We ran r2SCAN on hafnium titanate (I41/amd, No. 141) (on the lattice of HfSiO4) and found that its calculated smallest direct gap is 4.553 eV.

We ran PBEsol on HSE06 bands with spin–orbit coupling on magnesia (+3.38% shear strain between [001] and [110]) and found that its electron mobility at 300 K (mean over directions) is 292.2 cm²/(V s). In experiments on unstrained MgO (rocksalt, Fm-3m), the electron mobility is 10 cm²/(V s) (300 K, Hall mobility).

When Pb2SSe (P3m1, No. 156) is calculated with PBEsol, the energy of formation is -0.4 eV per atom.

We ran PBEsol on Cd2MgS3 (Imm2) and found that its elastic Debye temperature is 245.1 K.

When CuIn2 (I4/mcm, No. 140) (on the lattice of AgIn2) is calculated with PBEsol, the mean distance to the nearest neighbour is 2.875 Å and the mean distance from the Cu site to its 10 nearest neighbours is 2.883 Å.

When B1 lead(II) telluride is calculated with rev-vdW-DF2, the volume is 36 Å³ per atom. As measured, it has a volume of 33.60 Å³/atom (diffraction).

We ran MS2 on strontium nitride iodide (R-3m, No. 166) and found that its calculated smallest direct gap is 2.067 eV.

When Cs2LiBiCl6 (Fm-3m) is calculated with PBEsol, the volume is 29 Å³ per atom.

When hexagonal close-packed rhenium (-2.4% biaxial strain in the (0001) plane) is calculated with PBEsol, the density of states within about 0.2 eV of the Fermi level is 0.729 states/eV per atom, the Drude plasma energy (mean over directions) is 8.374 eV, the Drude plasma energy (in the basal plane) is 7.685 eV, the Drude plasma energy (along c) is 9.605 eV, the resistivity times mean free path, ρλ (mean over directions) is 5.405 10⁻¹⁶ Ω m² and the resistivity times mean free path, ρλ (in the basal plane) is 6.479 10⁻¹⁶ Ω m².

When Ta2Ag (P-3m1) is calculated with EAM (force field) (remark: doubtful: it relaxed to a cell whose proportions differ from the given one's by over 8%), the shear modulus (Hill average) is 49.61 GPa, the Young's modulus (Hill average) is 135.1 GPa, the elastic constant C11 is 240.3 GPa, the elastic constant C12 is 122.2 GPa, the elastic constant C13 is 111.3 GPa and the elastic constant C33 is 296.4 GPa.

We ran PBEsol on ZrTiHf2N4 (I-4m2) (remark: without LO-TO splitting) and found that its top optical phonon is 559 cm⁻¹.

We ran LDA on ZnGeN2 (R-3m) (+1% biaxial strain in the (0001) plane, other dimensions held) and found that its calculated smallest direct gap is 0.888 eV. Measurements on unstrained ZnGeN2 (Pna21) find a band gap of 3.2 eV (powder, diffuse reflectance at room temperature).

When MgZnSe2 (P3m1, No. 156) is calculated with PBE, the volume is 25 Å³ per atom.

We ran r2SCAN on Cu3Pt (Fm-3m, No. 225) and found that its density is 12.74 g/cm³, its mean distance to the nearest neighbour is 2.537 Å, its lattice constant a is 5.859 Å and its mean distance from the Pt site to its 8 nearest neighbours is 2.537 Å.

We ran PBEsol on K3AgCl4 (Pm-3m, No. 221) and found that its density is 2.790 g/cm³, its mean distance to the nearest neighbour is 3.011 Å, its lattice constant a is 6.022 Å, its mean distance from Ag to its 6 nearest neighbours is 3.011 Å and its mean distance from K to its 6 nearest neighbours is 3.011 Å.

When CsCl-type ScAg (+1% uniaxial strain along [001]) is calculated with PET-OMAD-S (machine-learned potential), the energy relative to the unstrained cell is 0.267 meV/atom and the uniaxial stress, positive in tension is 0.442 GPa.